Computed values

orthorhombic Sn₂Ta [Fddd, orthorhombic] / GGA-PBE / shear elastic modulus 50 GPa / E 130 GPa
rhombohedral MnCO₃ (manganese carbonate) [R3, rhombohedral] / r2SCAN+U / volume 10 A^3/atom [experimental value: MnCO3 (R-3c): volume 10.28 Å³/atom (diffraction)]
orthorhombic CrTiP [Pnma, orthorhombic] / r²SCAN / highest magnetic moment on any atom 2.11 μB / Js 0.00 T / absolute value of the spin polarization at EF 0.0 % / energy change from FM to the most stable non-FM ordering -117 meV per magnetic atom
orthorhombic TlAgPo [Pnma, orthorhombic] / HSE06 / calculated minimum vertical gap between the valence and conduction bands 0.66 eV
tetragonal Cs₂I [I4₁/amd, tetragonal] / GGA-PBE / volume 82 A^3/atom
orthorhombic ZnPdC₂N₂ [Cmcm, orthorhombic] / GGA-PBEsol / total magnetic moment per atom 0.0 μB per atom
orthorhombic SnCrCuS₄ [Imma, orthorhombic] / GGA-PBE / crystal density 4.48 g/cm^3 / formation energy with respect to competing phases -18 meV atom⁻¹ / atomization energy per atom 3.82 eV/atom [experimental value: SnCrCuS4 (cubic, Fd-3m): density 4.51 g/cm³]
monoclinic Cr₂AlNa₃O₆ [C2/m, monoclinic] / r2SCAN+U / heat of formation -2.5 eV/atom
orthorhombic Pd₂Ir₄Na₃B₆ [C222, orthorhombic] / r²SCAN / crystal density 8.73 g/cm^3 / formation energy with respect to competing phases 6 meV atom⁻¹ / atomization energy per atom 5.49 eV/atom / N(EF) 0.22 per eV per atom
tetragonal HgPbF₄ [I4₁/amd, tetragonal] / r²SCAN / crystal density 8.57 g/cm^3 / atomization energy per atom 3.22 eV/atom
orthorhombic TcPbO₃ [Imma, orthorhombic] / GGA-PBEsol / total magnetic moment per atom 0.0 μB per atom
rhombohedral ScTlTe₂ [R3̄m, rhombohedral] / r2SCAN+rVV10 / volume 31 A^3/atom